First-principles data

Formula & Space group & System & Functional & Remark & Result & observed \\
\hline
KO3Cl & Pnma & +4.5% shear strain between [001] and [100] & DFT-r2SCAN & - & calculated VBM–CBM gap 6.1 eV & unstrained KO3Cl (P21/m): band gap = 8.0 eV (reflection and photoemission yield spectra) \\
W2NbVS8 & Pmm2 & - & PBE+D3(BJ) & - & V/N 17 Å³ per atom & - \\
HfTiS$_{4}$ & P-4m2 & - & DFT-PBE & - & lowest optical phonon frequency at Γ (imaginary shown as negative) -117.9 cm^-1 & - \\
CoNiAl$_{2}$ & P4/mmm & (110) biaxial strain, ε = -3.6% & DFT-PBEsol & - & V/N 11 Å³ per atom & - \\
Bi-IV & - & sheared by +5.4% between the [010] and [100] axes & rVV10 & doubtful: the k-mesh, or the interpolation on it, may be too coarse & D(E) averaged from about 0.2 eV below to about 0.2 eV above E$_{F}$ 0.552 states/eV per atom & - \\
rutile VO$_{2}$ & P4$_{2}$/mnm & - & CHGNet 0.3.0 (machine-learned potential) & doubtful: it relaxed to a cell whose proportions differ from the given one's by over 8% & B$_{0}$ 208 GPa & VO2 (monoclinic M1, P21/c): bulk modulus = 194 GPa (single crystal, 300 K, single-crystal XRD equation of state) \\
Sc$_{2}$TiSiO$_{7}$ & Cm & - & r2SCANh & - & calculated VBM–CBM gap 5.4 eV & - \\
ScIn4GaN6 & P3m1 & - & SevenNet-0 (machine-learned potential) & - & lowest optical phonon frequency at Γ (imaginary shown as negative) 48.42 cm^-1 & - \\
face-centered cubic La & - & - & DFT-PBE & - & V/N 37 Å³ per atom & volume = 37.03 Å³/atom (diffraction) \\
ScBi$_{2}$AlO$_{6}$ & P-6m2 & - & DFT-r2SCAN & - & E$_{form}$ -2.3 eV/atom & - \\
In$_{5}$P$_{4}$Sb & Imm2 & - & PET-MAD-S 1.6 (machine-learned potential) & - & lowest optical phonon frequency at Γ (imaginary shown as negative) 44.50 cm^-1 & - \\
HfPbGeSiO8 & P-1 & - & DFT-r2SCAN & - & V/N 11 Å³ per atom & - \\
GeSi$_{5}$N$_{8}$ & I-4 & (001) biaxial strain, ε = +0.8% & DFT-PBEsol & - & V/N 10 Å³ per atom & - \\
ZnO & F-43m & +1.6% uniaxial strain along [111] & GW (G0W0 from PBE) & - & calculated minimum direct band gap 1.622 eV & unstrained ZnO (zinc blende, F-43m): band gap = 3.27 eV \\
cubic CsCaBr$_{3}$ & - & - & DFT-PBEsol & - & unit cell dimension a 5.645 Å; D$_{calc}$ 3.809 g/cm^3; average nearest-neighbor distance 3.056 Å & a = 5.69 Å; CsCaBr3 (Pm-3m): density = 3.72 g/cm³ (Eu2+-doped) \\
In3GaSb4 & R3m & - & PET-MAD-S 1.6 (machine-learned potential) & without LO-TO splitting & maximum zone-center phonon frequency (no LO-TO splitting) 211 cm^-1 & - \\
HfSeTe & - & sheet, on the lattice of VSeTe & PW91 & - & D(E) averaged from about 0.2 eV below to about 0.2 eV above E$_{F}$ 0.848 states/eV per atom & - \\
HgCd3S2Se2 & P3m1 & +3% biaxial strain in the (0001) plane, other dimensions held & SevenNet-l3i5+D3(BJ) (machine-learned potential) & without LO-TO splitting & maximum zone-center phonon frequency (no LO-TO splitting) 256 cm^-1 & - \\
fluorite-type SrCl2 & Fm-3m & - & DFT-PBE & - & m$_{e}$* 0.39 mₑ & - \\
SnPbSi2O8 & Pmmm & - & DFT (LDA) & - & harmonic average of the effective mass of holes over crystal directions 1.387 mₑ & - \\
51R-SiC & - & +4.5% equibiaxial strain in (0001), other strain components zero & PET-OMat-S (machine-learned potential) & - & E(ε) − E(0) 67.97 meV atom⁻¹; average in-plane stress (tensile positive) 20.77 GPa & - \\
Bi2Pd & I4/mmm & -2.4% biaxial strain in the (001) plane & DFT (LDA) & - & D(E) averaged from about 0.2 eV below to about 0.2 eV above E$_{F}$ 0.401 states/eV per atom; ⟨v$_{F}$⟩ 9.047 10⁵ m/s; E(ε) − E(0) 10.67 meV atom⁻¹; average in-plane stress (tensile positive) -2.887 GPa & - \\
AgAlSeTe & Cc & (001) biaxial strain, ε = -3.6% & PET-OMAD-S (machine-learned potential) & - & E(ε) − E(0) 11.02 meV atom⁻¹; average in-plane stress (tensile positive) -1.874 GPa & - \\
WMo2S6 & Cm & +1.5% uniaxial strain along [010] & GW (G0W0 from PBE) & - & calculated minimum direct band gap 1.638 eV & - \\
Ni$_{3}$Fe & P-6m2 & - & EAM (force field) & - & V/N 11 Å³ per atom & Ni3Fe (Pm-3m): volume = 11.14 Å³/atom (diffraction) \\
ZnCdAl & P4mm & - & SevenNet-0 (machine-learned potential) & - & lowest optical phonon frequency at Γ (imaginary shown as negative) 39.84 cm^-1 & - \\
Al8P7As & Pmm2 & +2% uniaxial strain along [010], other dimensions held & DFT-PBE & - & average nearest-neighbor distance 2.402 Å; shortest P–neighbor distance in the first coordination shell 2.392 Å; maximum distance from P to its first-shell neighbors 2.420 Å & - \\
1T-PtSe$_{2}$ & P-3m1 & - & r2SCAN+rVV10 & doubtful: it relaxed to a cell whose proportions differ from the given one's by over 8% & V/N 21 Å³ per atom & volume = 20.18 Å³/atom (diffraction) \\
Si$_{3}$CSn$_{2}$ & P3m1 & 4 GPa & DFT-PBE & - & D(E) averaged from about 0.2 eV below to about 0.2 eV above E$_{F}$ 0.304 states/eV per atom & - \\
MgGeO$_{3}$ & R32 & - & DFT-PBEsol & - & m$_{e}$* 0.30 mₑ & - \\
β-Si3N4 & P63/m & +3% uniaxial strain along [0001] & PET-OMat-S (machine-learned potential) & - & V/N 11 Å³ per atom & unstrained Si3N4 (P63/m): volume = 10.39 Å³/atom (150 K, diffraction) \\
FeVAs2 & P-3m1 & - & DFT (LDA) & - & D(E) averaged from about 0.2 eV below to about 0.2 eV above E$_{F}$ 0.995 states/eV per atom; ⟨v$_{F}$⟩ 1.988 10⁵ m/s; spin polarisation near the Fermi level -33.02 %; max. atomic spin moment m$_{s}$ 1.254 μ_B & - \\